formula	symmetry	theory	remark	volume per atom [Å³ per atom]	measured
orthorhombic K1 O5 Ru1 Sr2	Immm	DFT (r2SCAN)	not the ground state	15	-
orthorhombic Hf1 Rh1 Si1	Pnma	TM	-	15	-
tetragonal Nb1 O4 Rh1	I4_1md	DFT (r2SCAN)	-	11	-
trigonal Ni1 Se2	P-3m1	optB86b-vdW	-	18	Ni1 Se2 (Pa-3): volume 17.65 Å³/atom (diffraction)